First-principles data

DFT-PBE predicts that Ti3GaN4 (Pm-3m) has a theoretical density of 5.725 g/cc, an avg. NN distance r_NN of 2.137 angstrom, a unit-cell parameter a of 4.275 angstrom and an average of the 6 shortest interatomic distances from the Ga site of 2.137 angstrom. DFT-PBEsol gives Ti8LiO13 (R-3) (at 8 GPa) a N(E) within ~0.4 eV of E_F of 0.283 states/eV per atom. DFT-PBEsol predicts that palladium diselenide (P63/mmc) (at 3 GPa) has a N(E) within ~0.2 eV of E_F of 0.560 states/eV per atom and an enthalpy referenced to the octahedrally coordinated 1T polymorph of 267.0 meV atom⁻¹. DFT-PBEsol gives D022 GaMn3 (+1% [100] uniaxial strain) a N(E) within ~0.2 eV of E_F of 0.865 states/eV per atom, a Fermi velocity averaged over the Fermi surface of 2.800 10⁵ m/s, a spin polarization ratio near the Fermi energy of -48.80 %, a largest single-site spin moment (m_max) of 2.493 μ_B, a strain energy of 0.162 meV atom⁻¹ and a uniaxial stress (tension positive) of 0.487 GPa. As measured, unstrained GaMn3 (I4/mmm) has an ordered moment of 3 μB (powder, for Mn, neutron diffraction). DFT-PBE gives a 2D sheet of HfSeTe (isotropic in-plane strain of +1.2%) a strain energy of 2.348 meV atom⁻¹ and an average in-plane stress (tensile positive) of 0.831 N/m. DFT-HSE06 gives Ga8P3As5 (P2) a calculated lowest direct band-gap energy E_dir of 1.887 eV. PET-MAD-S 1.6 (machine-learned potential) predicts that CuGaTe2 (R3m) has a polycrystalline shear modulus in the Voigt-Reuss-Hill approximation of 22.76 GPa, an E_VRH of 59.34 GPa, a total-energy difference E − E_I-42d of 55.58 meV atom⁻¹, a ν_VRH of 0.304, an isotropic aggregate V_P of 3.718 km s⁻¹ and a polycrystalline transverse sound velocity of 1.973 km s⁻¹. Experiment gives CuGaTe2 (I-42d) a longitudinal speed of sound of 3.817 km/s and a transverse speed of sound of 2.12 km/s (by ultrasonic pulses). Experiment gives CuGaTe2 (chalcopyrite, I-42d) a Young's modulus of 60.4 GPa (ultrasound). DFT-PBE gives In2Tl2IClBr2 (P4mm) (-3.6% [110] uniaxial strain) a V/N of 35 Å³ per atom. DFT-PBEsol gives Ta2O5 (Pmm2) a CBM effective mass of 0.56 mₑ. SCAN gives wurtzite beryllium telluride (P63mc) a V/N of 22 Å³ per atom. PET-OMat-S+D3(BJ) (machine-learned potential) predicts that SnGe5N8 (R-3m) has a ΔH_f of -0.1 eV per atom. DFT-PBEsol predicts that Pb2TeS (R-3m) (+1% [11-20] uniaxial strain) has a V/N of 29 Å³ per atom.